When SnVO<sub>2</sub> (C2/m, no. 12) is calculated with r2SCAN, the average spin moment per V atom including induced moments is 1.88 Bohr magnetons.

We ran r²SCAN+U on Ce2Cl5F2 (Cmmm) and found that its magnetic polarization J is 0.043 T.

We ran r2SCAN on Rh2TiGe (I4/mmm) and found that its σ<sub>abs</sub>/V for a small spherical nanoparticle in water at λ = 400–700 nm is 7.2 μm²/μm³ and its σ<sub>abs</sub>/V for a small spherical nanoparticle in water at λ = 700–1350 nm is 3.5 μm²/μm³.

When K<sub>4</sub>CoO<sub>4</sub> (P4<sub>2</sub>/nmc, no. 137) is calculated with r²SCAN+U, the V<sub>zz</sub>(K) is 1.96 ×10²¹ V/m², the η of the EFG at K is 0.84, the magnitude of the K quadrupole coupling constant is 2.86 MHz, the highest nuclear quadrupole resonance frequency of potassium is 1.59 MHz, the V<sub>zz</sub>(Co) is -0.096 ×10²¹ V/m² and the η of the EFG at Co is 0.00.

When D019 Fe<sub>3</sub>Ga is calculated with r2SCAN, the density of states at the Fermi level is 0.49 per eV per atom.

We ran r2SCAN on Pd5Sb (Cmmm) and found that its imaginary dielectric function ε<sub>2</sub> (interband only) at 3 eV is 11 and its imaginary dielectric function ε<sub>2</sub> (interband only) at 5 eV is 5.7.

We ran r2SCAN on ScZr2Co (Pnma) and found that its enthalpy of formation is -0.1 eV per atom.

We ran r²SCAN shifted to the HSE06 gap on CuSn(BO<sub>3</sub>)<sub>2</sub> (P-1, no. 2) and found that its direct absorption onset at α = 1 μm⁻¹ is 4.06 eV, its calculated blueshift of the absorption onset from the bandgap is 0.05 eV, its direct absorption onset at α = 10 μm⁻¹ is 4.97 eV, its direct absorption coefficient at 589 nm is 0.00 per μm and its ideal solar conversion efficiency of a 0.5 micron thick PV cell without phonon-assisted absorption is 0.0 %.

When BiCdO<sub>2</sub>At (P2<sub>1</sub>/m, no. 11) is calculated with r²SCAN+rVV10, the V<sub>zz</sub>(At) is 65.5 ×10²¹ V/m² and the η of the EFG at At is 0.26.

We ran r²SCAN + SOC on MgHg3Te4 (P-43m) and found that its spin splitting of the valence band is 4 meV and its magnitude of the conduction-band spin splitting is 0.00 meV.

When Ca<sub>2</sub>Zn<sub>3</sub>Ga<sub>4</sub>Sn (P-4m2, no. 115) is calculated with r2SCAN, the enthalpy of formation is -0.4 eV per atom.

We ran r²SCAN+rVV10 on CsGaUS4 (P21/m, No. 11) and found that its m*<sub>DOS</sub> (electrons) is 7.0 mₑ, its effective density of states at the conduction band edge at room temperature is 4.6e+20 cm^-3, its energy offset of the next same-spin conduction band is 0.00 eV, its m<sub>h</sub> is 19 mₑ, its valence-band density-of-states effective mass is 14 mₑ and its effective density of states in the valence band at room temperature is 1.4e+21 cm^-3.

Measurements on Ni3Se4 (C2/m) find a band gap of 0 eV (metallic, no gap). When monoclinic Ni<sub>3</sub>Se<sub>4</sub> is calculated with HSE06, the calculated bandgap is 0.0 eV.

We ran r2SCAN on CaCuGe<sub>3</sub> (I4mm, no. 107) and found that its Cu 3d PDOS per atom integrated over occupied states is 9.7, its barycentre of the filled part of the Cu 3d band referenced to the Fermi energy is -4.04 eV, its Ge 4s PDOS per atom integrated over occupied states is 1.6, its barycentre of the filled part of the Ge 4s band referenced to the Fermi energy is -8.60 eV, its Ge 4p PDOS per atom integrated over occupied states is 3.0 and its barycentre of the filled part of the Ge 4p band referenced to the Fermi energy is -3.75 eV.

We ran r2SCAN on Sc<sub>2</sub>O<sub>2</sub>S (P-3m1, no. 164) and found that its E_above_hull is 7 meV/atom, its crystal binding energy relative to isolated atoms is 6.67 eV per atom and its ρ<sub>calc</sub> is 3.78 g/cm3.

When CaCrO2Br (C2/m) is calculated with r²SCAN+U, the enthalpy of formation is -2.5 eV per atom.

When Tl<sub>2</sub>InPuCl<sub>6</sub> (P2<sub>1</sub>/c, no. 14) is calculated with r²SCAN+U, the calculated bandgap is 2.0 eV.

We ran r2SCAN on Y<sub>2</sub>IrSi (Amm2, no. 38) and found that its stiffness matrix element C<sub>44</sub> is 42.1 GPa, its stiffness matrix element C<sub>55</sub> is 37.8 GPa and its stiffness matrix element C<sub>66</sub> is 47.6 GPa.

We ran r2SCAN on MnIr<sub>3</sub>Ga<sub>2</sub> (Cmmm, no. 65) and found that its Fermi-level DOS including spin-orbit effects is 0.26 per eV per atom.

We ran r²SCAN+rVV10 on Au4In2Bi3 (C2/m) and found that its Fermi-level DOS including spin-orbit effects is 0.42 per eV per atom.

When Sr<sub>10</sub>CoFe<sub>4</sub>Mo<sub>5</sub>O<sub>30</sub> (P1, no. 1) is calculated with r²SCAN+U, the volume per atom is 12 Å³ per atom.

When Ti4Mo3Pd (Pmmm) is calculated with r2SCAN, the enthalpy of formation is -0.2 eV per atom.

We ran r2SCAN on CrCoPt2 (P4/mmm) (remark: metallic, and in good metals electrons carry most of the heat) and found that its electronic thermal conductivity at room temperature from the Wiedemann–Franz law (PBEsol) is 110 W/m·K, its ratio of bulk to shear moduli (K/G) is 1.77, its P-wave velocity V<sub>P</sub> is 4.82 km/s, its transverse sound velocity is 2.73 km/s, its v<sub>m</sub> is 3.04 km/s, its θ<sub>Debye</sub> is 376 K and its minimum lattice thermal conductivity κ<sub>min</sub> is 0.99 W/m·K.

When Tl<sub>2</sub>InGaCl<sub>6</sub> (R-3, no. 148) is calculated with r²SCAN+rVV10, the calculated min. direct gap (incl. SOC) is 2.80 eV.